DFT results

CdI2-type VCl2 (P-3m1) by r²SCAN → ΔE_f -1.71 eV/atom; vs measured: formation enthalpy -107 kcal/mol (298 K)
CeS (Fm-3m) by rVV10 → C33 206 GPa, C44 28.2 GPa, C66 28.2 GPa
HfAu₃ (Pmmn) by PBE0 → volume per atom 18.0 Å3/atom
NaBrO₃ (sodium bromate) (P2₁3) by r²SCAN → ΔE_f -0.61 eV/atom; vs measured: formation enthalpy -334.1 kJ/mol (298.15 K, National Bureau of Standards evaluation of thermochemical measurements)
chalcostibite copper antimony disulfide (Pnma) by DFT-LDA → low-frequency dielectric constant 29.0; vs measured: static permittivity 100 (295 K, at 10 GHz, along chain axis)
lacunar spinel GaNb₄S₈ by GGA-PBEsol → volume per atom 18.8 Å3/atom; vs measured: volume 19.14 Å³/atom (293 K, diffraction)
scheelite-type barium molybdate (I4₁/a) by r²SCANh → low-frequency dielectric constant 9.2; vs measured: static permittivity 9.84 (microwave dielectric measurement)
CoF₂ (cobalt difluoride) (P4₂/mnm) by r²SCAN → Co spin magnetic moment m_s 2.59 μ_B; vs measured: ordered moment 2.57 μB (rutile, powder, for Co, neutron diffraction)
Zn₃P₂S₈ (P4̄n2), on the r2SCAN structure by CAM-B3LYP → calculated smallest valence-to-conduction band separation at the same k-point 6.46 eV; vs measured: band gap 3.12 eV (optical)
A15 Ti₃Ir by revTPSS → Ti spin magnetic moment m_s 0.00 μ_B
Pd₂Al (Pnma) by GGA-PBEsol → volume per atom 14.1 Å3/atom
SrB₆ (strontium hexaboride) (Pm3̄m) by GGA-PBE → ΔE_f -0.45 eV/atom; vs measured: formation enthalpy -50.4 kcal/mol (298 K)
InSb₂Se₄Br (C2/m) by MS2 → calculated smallest valence-to-conduction band separation at the same k-point 1.35 eV; vs measured: band gap 1.35 eV (UV-vis diffuse reflectance)
1T-tin(IV) sulfide by HSE06+D3 (remark: of the electrons alone, at long wavelengths) → index of refraction 2.61, refractive index anisotropy (Δn) 0.385; vs measured: refractive index 2.85 (in the basal plane), size of the birefringence 0.69 (CdI2 type, single crystal, at 690 nm)
LiSn₂As₂ (R3̄m) by SCAN → a 3.997 Å, c-axis lattice parameter 25.628 Å
rutile titania by optB88-vdW → volume per atom 10.6 Å3/atom; vs measured: volume 10.40 Å³/atom (diffraction)
RbCoF3 (Pm-3m) by revPBE (remark: in its own antiferromagnetic order) → net magnetization 0.00 μB per atom
Cr₂₃C₆ (Fm3̄m) by GGA-PBEsol → a 10.436 Å; vs measured: a = 10.638 Å (cubic)
almandine (Fe₃Al₂Si₃O₁₂) by GGA-PBEsol → C33 278 GPa, C44 66.5 GPa, C66 66.5 GPa; vs measured: C44 94.4 GPa (almandine garnet, single crystal, 293 K, natural garnet)
Dy₃Ga₅O₁₂ (DGG) (Ia3̄d) by r²SCAN0 → low-frequency dielectric constant 11.7; vs measured: static permittivity 12.15 (ceramic, at 14.6 GHz)
B11 TiAu (P4/nmm) by vdW-DF3-opt2 → ΔE_f -0.46 eV/atom
natrotantite (Na₂Ta₄O₁₁) by rev-vdW-DF2 → volume per atom 12.1 Å3/atom; vs measured: volume 11.99 Å³/atom (diffraction)
CuNb₃O₈ (P2₁/c) by AM05 → a 7.517 Å, b-axis length 5.033 Å, c-axis lattice parameter 15.281 Å, lattice parameter β 107.38 degrees; vs measured: a = 7.536 Å (powder X-ray diffraction, on the paper's own axes)
cotunnite-type calcium hydride (Pnma) by vdW-DF2 → ΔE_f -0.72 eV/atom; vs measured: formation enthalpy -181.5 kJ/mol (single crystal, 298 K)